Simulation summary

SnGe5Si2 in R3m, (0001) biaxial strain, ε = +1.5% by GFN1-xTB (tight binding) => density of states within about 0.2 eV of the Fermi level 0.052 states/eV per atom, energy relative to the unstrained cell 4.198 meV/atom, mean in-plane stress, positive in tension 1.802 GPa
BaMnPbAs (barium manganese lead arsenide) in Imm2 by MACE-MPA-0 (machine-learned potential) => volume 29 Å³/atom
Sc3AlN4 in P-43m by DFT (PBEsol) => hole mass (harmonic mean over directions) 1.929 m_e
Cu2ZnO4 (copper zinc oxide) in I41/amd by DFT (PBEsol) => lowest optical phonon at the zone centre (negative if imaginary) 85.94 cm⁻¹
YCuOS in Pmm2, at 10 GPa by AM05+U => volume 15 Å³/atom
Ca2SnO4 in Pbam, on the lattice of Ca2PbO4 by HSE06@PBE => calculated band gap 4.0 eV; vs experiment: unstrained Ca2SnO4 (Pbam): band gap 5.05 eV
SnTiNb2S8 (tin titanium niobium sulfide) in P3m1 by r²SCAN+D3(BJ)-ATM => volume 20 Å³/atom
BiFe2SbO6 in Cm, (100) biaxial strain, ε = +2% by DFT (PBE) => longest distance from Sb to its first shell of neighbours 2.082 Å, strain normal to the (100) plane -0.411 %
SnTe in R3m by hybrid DFT (HSE06) (remark: doubtful: the step to a band edge, which was taken from another method's bands, may not hold here) => calculated band gap 0.0 eV; vs experiment: SnTe (NaCl type, Fm-3m): band gap 0.18 eV (300 K)
Mo4S2SeTe5 in P3m1 by HSEsol => calculated band gap 0.2 eV
Ga3AlAs3Sb in Cm by DFT (r2SCAN) => hole mass (harmonic mean over directions) 0.135 m_e
ScAlO3 in I4/mcm by DFT (PBE) (remark: doubtful) => hole mass (harmonic mean over directions) 1.109 m_e
In3PSb2 in I-4m2 by MACE-MPA-0 (machine-learned potential) => bulk modulus 47 GPa
MnTe2 in Pa-3 by rev-vdW-DF2 => energy of formation -0.1 eV/atom; vs experiment: formation enthalpy -125 kJ/mol (at 298 K, from electromotive forces at 300–450 K)
Al3O4 in Imma, at 1.5 GPa by RPBE => density of states within about 0.4 eV of the Fermi level 0.177 states/eV per atom
SrHF in F-43m by TPSS (remark: doubtful) => mean electron mass 2.65 m_e
Mg2SSe in P-4m2 by hybrid DFT (HSE06) => calculated band gap 3.9 eV
WMoN2 (tungsten molybdenum nitride) in Pmm2, [001]–[100] shear strain: +1.5% by DFT (PBEsol) => mean distance to the nearest neighbour 2.158 Å, shortest distance from W to its first shell of neighbours 2.146 Å, longest distance from W to its first shell of neighbours 2.185 Å
Na3AsS4 in I-43m by PBEsol+D3 => calculated band gap 1.3 eV
tetragonal SnP by DFT (LDA) => density of states within about 0.2 eV of the Fermi level 0.254 states/eV per atom, mean Fermi velocity 13.41 10⁵ m/s
Pd-Mn-Pt-Ni compound Pd2MnPt3Ni2 in Cmmm by DFT (LDA) => density of states within about 0.2 eV of the Fermi level 1.409 states/eV per atom, spin polarisation near the Fermi level -19.16 %, largest spin moment on one atom 3.286 μB
SnPbCd2Zn4Te8 in Pm, +2.4% biaxial strain in the (010) plane by HSE06@PBE => calculated smallest direct gap 1.861 eV
CaMgV2P4 (calcium magnesium vanadium phosphide) in P4/mmm by DFT (PBEsol) (remark: doubtful: it includes the strain energy of another functional's geometry) => energy of formation -0.4 eV/atom
BiSbSeTe2, two-dimensional (2D) nanosheet, +1.5% uniaxial strain along the shortest lattice vector by DFT (PBEsol) => transverse strain in the plane -0.361 %
Ga2AlAs3 in P3m1, on the lattice of Ga2AlP3 by GW (G₀W₀@LDA) => calculated band gap 1.6 eV
GeSi2O6 in C222 by DFT (PBE) (remark: doubtful) => hole mass (harmonic mean over directions) 2.857 m_e
Fe5Ni3 in C222, +2% biaxial strain in the (001) plane, other dimensions held by DFT (LDA) => density of states within about 0.2 eV of the Fermi level 0.858 states/eV per atom, spin polarisation near the Fermi level -62.97 %, largest spin moment on one atom 2.735 μB
Cd3ZnS3Se in P3m1 by DFT (PBE) => elastic constant C33 94.98 GPa, elastic constant C44 16.05 GPa, Poisson's ratio (Hill average) 0.345, longitudinal speed of sound in a polycrystal 4.104 km/s, transverse speed of sound in a polycrystal 1.998 km/s, elastic Debye temperature 227.1 K
cubic ZnS, [110]–[001] shear strain: +4.5% by DFT (PBEsol) => lowest optical phonon at the zone centre (negative if imaginary) 274.8 cm⁻¹
Ga2AlBN4 in P3m1, at p = 2 GPa by DFT (PBE) => calculated band gap 3.1 eV
Ga5As2Sb3 in R3m, +3% uniaxial strain along [0001] by PET-OMAD-S (machine-learned potential) => energy relative to the unstrained cell 6.818 meV/atom, uniaxial stress, positive in tension 2.753 GPa
Ti2CSn MAX phase, (0001) biaxial strain, ε = +1.6% by DFT (PBEsol) => lowest optical phonon at the zone centre (negative if imaginary) 70.11 cm⁻¹